Computed values

Within DFT-PBEsol, zinc-blende BeS (F-43m) (+1% uniaxial strain along [110]) is found to have a ρ_calc of 2.398 g/cm³, a nearest-neighbor distance averaged over all atoms of 2.095 angstrom, a shortest Be nearest-neighbour distance of 2.095 angstrom, a maximum distance from Be to its first-shell neighbors of 2.102 angstrom and an average Poisson strain of -0.210 %. Experiment gives unstrained BeS (ZnS type, F-43m) a density of 2.36 g/cm³. Within DFT-PBEsol, lithium fluoride (+1% axial strain in the [001] direction) is found to have a ρ_calc of 2.667 g/cm³, a nearest-neighbor distance averaged over all atoms of 1.998 angstrom, a shortest Li nearest-neighbour distance of 1.998 angstrom, a maximum distance from Li to its first-shell neighbors of 2.023 angstrom and an average Poisson strain of -0.258 %. Experimentally, unstrained LiF (cubic, Fm-3m) has a density of 2.64 g/cm³ (298 K). zinc selenide (-1% axial strain in the [001] direction) was studied in DFT-PBEsol, where its ρ_calc equals 5.363 g/cm³, its nearest-neighbor distance averaged over all atoms equals 2.439 angstrom, its shortest Zn nearest-neighbour distance equals 2.439 angstrom, its maximum distance from Zn to its first-shell neighbors equals 2.439 angstrom and its average Poisson strain equals 0.378 %. Experiment gives unstrained ZnSe (F-43m) a density of 5.26 g/cm³ (theoretical density). Within DFT-PBEsol, CsCl-type ruthenium monosilicide is found to have a ρ_calc of 8.703 g/cm³, a nearest-neighbor distance averaged over all atoms of 2.520 angstrom, a lattice constant a of 2.910 angstrom and a ⟨d_NN⟩ (Si site, 12-fold coordination) of 2.650 angstrom. Experiment gives RuSi (Pm-3m) a density of 8.5 g/cm³ (β, B2) and a = 2.9 Å (α, CsCl type). CdZn2S3 (I-4m2, No. 119) was studied in DFT-PBEsol, where its ρ_calc equals 4.473 g/cm³, its nearest-neighbor distance averaged over all atoms equals 2.362 angstrom, its lattice constant a equals 3.883 angstrom, its c lattice constant equals 16.71 angstrom and its ⟨d_NN⟩ (S site, 4-fold coordination) equals 2.392 angstrom. ordered CsI0.5Br0.5 (P4/mmm, No. 123) was studied in DFT-PBEsol, where its ρ_calc equals 4.624 g/cm³, its nearest-neighbor distance averaged over all atoms equals 3.806 angstrom, its mean nearest-neighbour (NN) distance of bromine for a coordination number of 8 equals 3.806 angstrom and its mean nearest-neighbour (NN) distance of iodine for a coordination number of 8 equals 3.806 angstrom. Within DFT-PBEsol, ZrNb3C4 (Pm-3m, No. 221) is found to have a ρ_calc of 7.623 g/cm³, a nearest-neighbor distance averaged over all atoms of 2.249 angstrom, a lattice constant a of 4.499 angstrom, a mean nearest-neighbour (NN) distance of zirconium for a coordination number of 6 of 2.249 angstrom and a mean nearest-neighbour (NN) distance of niobium for a coordination number of 6 of 2.249 angstrom. SrRh2P2 (I4/mmm, No. 139) was studied in DFT-PBEsol, where its ρ_calc equals 6.617 g/cm³, its nearest-neighbor distance averaged over all atoms equals 2.514 angstrom, its lattice constant a equals 3.908 angstrom, its c lattice constant equals 11.68 angstrom and its ⟨d_NN⟩ (Rh site, 4-fold coordination) equals 2.340 angstrom. In the lab, it shows a = 3.937, c = 11.715 Å (single crystal, 297.9 K, single-crystal X-ray diffraction). Within DFT-PBEsol, rock-salt rubidium bromide (Fm-3m, No. 225) is found to have a ρ_calc of 3.430 g/cm³, a nearest-neighbor distance averaged over all atoms of 3.421 angstrom, a lattice constant a of 6.842 angstrom and a ⟨d_NN⟩ (Br site, 6-fold coordination) of 3.421 angstrom. Experimentally, it has a density of 3.359 g/cm³ (rock salt, single crystal, 295 K, X-ray density) and a = 6.86 Å. Within DFT-r2SCAN, ScYN2 (P4/nmm) is found to have a ρ_calc of 5.102 g/cm³, a nearest-neighbor distance averaged over all atoms of 2.256 angstrom, a lattice constant a of 3.349 angstrom, a c lattice constant of 9.393 angstrom and a ⟨d_NN⟩ (Y site, 6-fold coordination) of 2.396 angstrom. V3S2 (R32, No. 155) was studied in DFT-PBEsol, where its ρ_calc equals 5.206 g/cm³, its nearest-neighbor distance averaged over all atoms equals 2.261 angstrom, its lattice constant a equals 5.102 angstrom, its c lattice constant equals 9.210 angstrom and its ⟨d_NN⟩ (V site, 8-fold coordination) equals 2.613 angstrom. PdPt3 (Pm-3m) was studied in DFT-PBEsol, where its ρ_calc equals 19.32 g/cm³, its nearest-neighbor distance averaged over all atoms equals 2.760 angstrom, its lattice constant a equals 3.903 angstrom, its mean nearest-neighbour (NN) distance of palladium for a coordination number of 12 equals 2.760 angstrom and its mean nearest-neighbour (NN) distance of platinum for a coordination number of 12 equals 2.760 angstrom. Within DFT-PBEsol, Al4AsN3 (P-43m, No. 215) is found to have a ρ_calc of 3.583 g/cm³, a nearest-neighbor distance averaged over all atoms of 2.010 angstrom, a lattice constant a of 4.706 angstrom, a mean nearest-neighbour (NN) distance of arsenic for a coordination number of 4 of 2.261 angstrom and a mean nearest-neighbour (NN) distance of nitrogen for a coordination number of 4 of 1.975 angstrom. Within DFT-PBEsol, Pb2ZnTe3 (P-3m1) is found to have a ρ_calc of 8.078 g/cm³, a nearest-neighbor distance averaged over all atoms of 3.043 angstrom, a lattice constant a of 4.341 angstrom, a c lattice constant of 10.87 angstrom and a ⟨d_NN⟩ (Zn site, 6-fold coordination) of 2.908 angstrom. Within DFT-PBEsol, AuPd2In (P-3m1) is found to have a ρ_calc of 13.04 g/cm³, a nearest-neighbor distance averaged over all atoms of 2.740 angstrom, a lattice constant a of 2.994 angstrom, a c lattice constant of 8.606 angstrom and a ⟨d_NN⟩ (Pd site, 12-fold coordination) of 2.877 angstrom. Within DFT-PBEsol, B2 TaMo is found to have a ρ_calc of 14.09 g/cm³, a nearest-neighbor distance averaged over all atoms of 2.768 angstrom, a lattice constant a of 3.196 angstrom, a mean nearest-neighbour (NN) distance of molybdenum for a coordination number of 8 of 2.768 angstrom and a mean nearest-neighbour (NN) distance of tantalum for a coordination number of 8 of 2.768 angstrom. IrCuAl2 (P4/mmm, No. 123) was studied in DFT-PBEsol, where its ρ_calc equals 9.794 g/cm³, its nearest-neighbor distance averaged over all atoms equals 2.567 angstrom, its lattice constant a equals 2.963 angstrom, its c lattice constant equals 5.981 angstrom and its ⟨d_NN⟩ (Ir site, 14-fold coordination) equals 2.753 angstrom. HfWSi (P3m1, No. 156) was studied in DFT-PBEsol, where its ρ_calc equals 12.43 g/cm³, its nearest-neighbor distance averaged over all atoms equals 2.546 angstrom, its lattice constant a equals 3.269 angstrom, its c lattice constant equals 5.635 angstrom and its ⟨d_NN⟩ (W site, 3-fold coordination) equals 2.473 angstrom. Within DFT-PBEsol, YAl2N3 (P-3m1) is found to have a ρ_calc of 4.980 g/cm³, a nearest-neighbor distance averaged over all atoms of 2.138 angstrom, a lattice constant a of 3.081 angstrom, a c lattice constant of 7.497 angstrom and a ⟨d_NN⟩ (Y site, 6-fold coordination) of 2.314 angstrom. Within DFT-PBEsol, NaSnSi (P4/nmm, No. 129) is found to have a ρ_calc of 3.598 g/cm³, a nearest-neighbor distance averaged over all atoms of 2.850 angstrom, a lattice constant a of 4.774 angstrom, a c lattice constant of 6.875 angstrom and a ⟨d_NN⟩ (Sn site, 4-fold coordination) of 2.783 angstrom. L10 PdAg was studied in DFT-PBEsol, where its ρ_calc equals 11.47 g/cm³, its nearest-neighbor distance averaged over all atoms equals 2.784 angstrom, its lattice constant a equals 2.784 angstrom, its c lattice constant equals 4.001 angstrom and its ⟨d_NN⟩ (Ag site, 12-fold coordination) equals 2.799 angstrom. Within DFT-r2SCAN, TlLi2Sb (Fm-3m, No. 225) is found to have a ρ_calc of 6.487 g/cm³, a nearest-neighbor distance averaged over all atoms of 3.046 angstrom, a lattice constant a of 7.035 angstrom and a ⟨d_NN⟩ (Tl site, 8-fold coordination) of 3.046 angstrom. zinc-blende ZnS (F-43m) (+1.5% biaxial strain in the (001) plane) was studied in DFT-PBEsol, where its ρ_calc equals 4.179 g/cm³, its nearest-neighbor distance averaged over all atoms equals 2.326 angstrom, its shortest S nearest-neighbour distance equals 2.326 angstrom and its maximum distance from S to its first-shell neighbors equals 2.326 angstrom. As measured, unstrained ZnS (zinc blende, F-43m) has a density of 4.1 g/cm³ (average for mineral). Within DFT-PBEsol, LiAg (P4/mmm, No. 123) is found to have a ρ_calc of 6.362 g/cm³, a nearest-neighbor distance averaged over all atoms of 2.690 angstrom, a mean nearest-neighbour (NN) distance of lithium for a coordination number of 12 of 2.826 angstrom and a mean nearest-neighbour (NN) distance of silver for a coordination number of 12 of 2.826 angstrom. Experimentally, LiAg (CsCl type, Pm-3m) has a density of 5.99 g/cm³.